Simulation summary

Crystal; Space group; Case; Theory; Remark; Result; observed
rhombohedral LiYTe2; #160; -; DFT-HSE06; -; computed band gap 2.3 eV; -
hexagonal HfSiC2; #186; -; PET-OMAD-S (machine-learned potential); -; bulk modulus 168 GPa; -
tetragonal Ga3AlAs4; #115; -; DFT-PBEsol; -; volume 23 Å³/atom; -
monoclinic In3AlB2N6; #8; at 10 GPa; DFT-r2SCAN; -; mean electron effective mass 0.27 m_e; -
trigonal Ga4TeSe3; #156; at 1 GPa; PBE+D3(BJ); -; volume 25 Å³/atom; -
monoclinic Hf3ZrS8; #12; +3% biaxial strain in the (100) plane; PBE+D3(BJ); doubtful; mean electron effective mass 0.67 m_e; -
Ti; Fm-3m; -; DFT-r2SCAN; -; bulk modulus 112 GPa; Ti (hcp, P63/mmc): bulk modulus 108 GPa
trigonal Ba3O2Se; #164; -; LAK; -; formation energy -2.5 eV/atom; -
tetragonal YLuAl2O6; #121; -; mBJ; -; computed smallest direct gap 5.359 eV; -
rhombohedral Sb2STe2; #160; -; PBE+D3(BJ); -; "elastic constant C13 27.77 GPa; elastic constant C33 50.11 GPa; elastic constant C44 35.82 GPa; Poisson's ratio (Hill average) 0.247"; -
monoclinic Sm2Mn17C2; #12; -; DFT-PBE; -; formation energy 0.0 eV/atom; -
TiOS; Cmmm; -; vdW-DF-C09; -; formation energy -2.4 eV/atom; -
2H-SiC; P63mc; +1.5% biaxial strain in the (0001) plane; rSCAN; -; "energy relative to the unstrained cell 8.839 meV/atom; mean in-plane stress, positive in tension 8.924 GPa"; -
monoclinic CoNiGeSi; #6; -; DFT-PBE; -; density of states within about 0.2 eV of the Fermi level 0.381 states/eV per atom; -
Ge4SSeTe2; -; 2D form; DFT (LDA); -; electron affinity 3.9 eV; -
In3AlGaP5; Cm; -; PBE+D4; doubtful: it includes the strain energy of another functional's geometry; formation energy -0.3 eV/atom; -
β-FeB; #62; -0.8% biaxial strain in the (001) plane; DFT-PBEsol; -; "density of states within about 0.2 eV of the Fermi level 0.789 states/eV per atom; spin polarisation near the Fermi level -75.35 %; largest spin moment on one atom 1.175 μB; energy relative to the unstrained cell 1.845 meV/atom; mean in-plane stress, positive in tension -4.358 GPa"; unstrained FeB (Pnma): ordered moment 1.1 μB (for Fe, 4 K, magnetisation)
rutile-type SiO2; -; +6.75% shear strain between [001] and [110]; DFT-PBE; doubtful: the differences between the cells may be largely numerical noise or rounding; hole mass (harmonic mean over directions) 1.281 m_e; -
hexagonal LaY2; #187; -1.2% uniaxial strain along [11-20]; PET-OMAD-S (machine-learned potential); -; volume 32 Å³/atom; -
rhombohedral Ba2CuB2O6; #166; at 12 GPa; PW91; -; "density of states within about 0.4 eV of the Fermi level 0.210 states/eV per atom; spin polarisation near the Fermi level -79.00 %; largest spin moment on one atom 0.645 μB"; -
tetragonal SnO2; #137; -; DFT-PBEsol; -; formation energy -1.6 eV/atom; SnO2 (P42/mnm): formation enthalpy -138.1 kcal/mol (291 K)
orthorhombic SnGeO4; #65; +1% biaxial strain in the (001) plane, other dimensions held; rigid-ion Morse (force field); -; lowest optical phonon at the zone centre (negative if imaginary) 160.8 cm⁻¹; -
monoclinic Ta3VO10; #6; -3% uniaxial strain along [010], other dimensions held; PET-OMat-S (machine-learned potential); doubtful: the cells may differ in a second way, such as a distortion that only some of them made, so their differences needn't come from the stated change; "energy relative to the unstrained cell 12.86 meV/atom; uniaxial stress, positive in tension -10.24 GPa"; -
trigonal Nb2CN; #156; +3.6% uniaxial strain along [1-100], other dimensions held; DFT-PBEsol; -; computed band gap 0.0 eV; -
cubic BaSrTi2O6; #225; -0.5% uniaxial strain along [110]; DFT-r2SCAN; -; "energy relative to the unstrained cell 0.355 meV/atom; uniaxial stress, positive in tension -1.522 GPa"; -
trigonal ZrNbWC3; #156; -; DFT-r2SCAN; -; computed band gap 0.0 eV; -
monoclinic Sn5Ge7; #8; -; MACE-MPA-0 (machine-learned potential); -; bulk modulus 52 GPa; -
tetragonal CuIn; #123; -; DFT-PBE; doubtful; mean Fermi velocity 10.66 10⁵ m/s; -
L12 Ni3Mn; #221; -; DFT-PBE; -; net magnetic moment 1.3 μB/atom; saturation moment per atom 1.02 μB (atomically ordered)
C54 TiSi2; Fddd; at 9 GPa; TPSS; -; density of states within about 0.2 eV of the Fermi level 0.348 states/eV per atom; -
tetragonal ZrTiO4; #115; -; mBJ; doubtful; hole mass (harmonic mean over directions) 1.512 m_e; -
trigonal Cd4S3Te; #156; -; DFT-PBEsol; -; "density 5.186 g/cm³; mean distance to the nearest neighbour 2.557 Å; lattice constant a 4.235 Å; lattice constant c 13.88 Å; mean distance from the Cd site to its 4 nearest neighbours 2.602 Å"; -